r²SCAN gives ZrC (P63/mmc) (at 15 GPa) an average volume per atom of 12 Å³ per atom. Measurements on ZrC (Fm-3m) at ambient pressure find a volume of 12.98 Å³/atom (298 K, diffraction).
PBEsol gives Pb2HfRuO6 (I4/m) ((110) plane strained biaxially by -1.2%) a density of states N(E) averaged over approximately EF ± 0.2 eV of 0.304 states/eV per atom, a DOS spin polarization near EF of -79.72 %, a largest local magnetic moment (spin contribution) of 1.343 μB, a strain energy of 5.142 meV/atom and a mean in-plane normal stress in the tension-positive convention of -5.165 GPa.
PBEsol predicts that GeGa2S4 (I-4m2) has an average volume per atom of 18 Å³ per atom.
GFN1-xTB (tight binding) gives TaSi3C4 (P3m1) (+3% strain applied along the [11-20] axis) a calculated electronic band gap of 0.0 eV.
optB88-vdW gives ordered WSe1.5S0.5 (Cm) (+2.4% (001) biaxial strain, out-of-plane dimension fixed) a calculated electronic band gap of 0.7 eV.
LDA predicts that Ni3Ag3Al2 (Pmm2) (+2% (001) biaxial strain, out-of-plane dimension fixed) has a density of states N(E) averaged over approximately EF ± 0.2 eV of 0.556 states/eV per atom, a strain energy of 11.61 meV/atom and a mean in-plane normal stress in the tension-positive convention of 6.630 GPa.
PBE+D3(BJ) predicts that CuAlCl4 (P2/m) (+2.4% uniaxial strain along [100], other dimensions held) (remark: doubtful) has a directional harmonic mean hole mass ⟨1/mh*⟩⁻¹ of 4.913 m0.
PBE predicts that ordered AlSb0.5P0.5 (R-3m) has an average volume per atom of 20 Å³ per atom.
PW91 predicts that VNbCB (R3m) has a density of states N(E) averaged over approximately EF ± 0.2 eV of 0.494 states/eV per atom and an average vF of 3.575 10⁵ m/s.
PBEsol gives WO3 (Pm-3m) (-3% uniaxial strain along [110]) a theoretical density of 7.079 g cm⁻³, an average distance from each atom to its closest neighbor of 1.894 Å, a min. O–1NN distance of 1.892 Å, a distance from oxygen to the furthest atom in its first coordination sphere of 1.902 Å and a mean strain normal to the load axis of 1.039 %. In experiments on unstrained WO3 (monoclinic, P21/c), the density is 7.2 g/cm³.
MACE-MPA-0 (machine-learned potential) gives AuCuFe2Bi2 (P-4m2) (remark: doubtful: it relaxed to a cell whose proportions differ from the given one's by over 8%; without LO-TO splitting) a maximum zone-center phonon frequency (no LO-TO splitting) of 187 cm^-1.
LAK gives PbSnTe2 (R-3m) (remark: without LO-TO splitting) a maximum zone-center phonon frequency (no LO-TO splitting) of 101 cm^-1. In the lab, Pb0.5Sn0.5Te (alloy, cubic rocksalt, Fm-3m) shows a highest zone-centre phonon of 41.13 cm⁻¹ (300 K, inelastic neutron scattering).
revPBE predicts that TaVN (P3m1) (lattice parameters set to TaNbN values) has a calculated electronic band gap of 0.0 eV.
PBEsol predicts that a 2D sheet of ordered InTe0.25Se0.625S0.125 (uniaxially strained in-plane by +1.5%, normal to a shortest lattice vector) has an a of 4.042 Å, a b of 14.21 Å, an average distance from each atom to its closest neighbor of 2.651 Å, a thickness between the outermost atoms of 5.650 Å, a min. S–1NN distance of 2.535 Å and a distance from sulfur to the furthest atom in its first coordination sphere of 2.553 Å.
MACE-MPA-0 (machine-learned potential) predicts that RhCo2Ni (P3m1) has an elastic tensor component C44 of 77.45 GPa, a ν_VRH of 0.300, a vL (polycrystal) of 5.955 km/s, an aggregate shear-wave velocity VS of 3.180 km/s and a Debye characteristic temperature from elastic data of 462.1 K.
PBE gives Hf2ZrGeO8 (Amm2) (remark: doubtful: it includes the strain energy of another functional's geometry) an E_f of -2.9 eV per atom.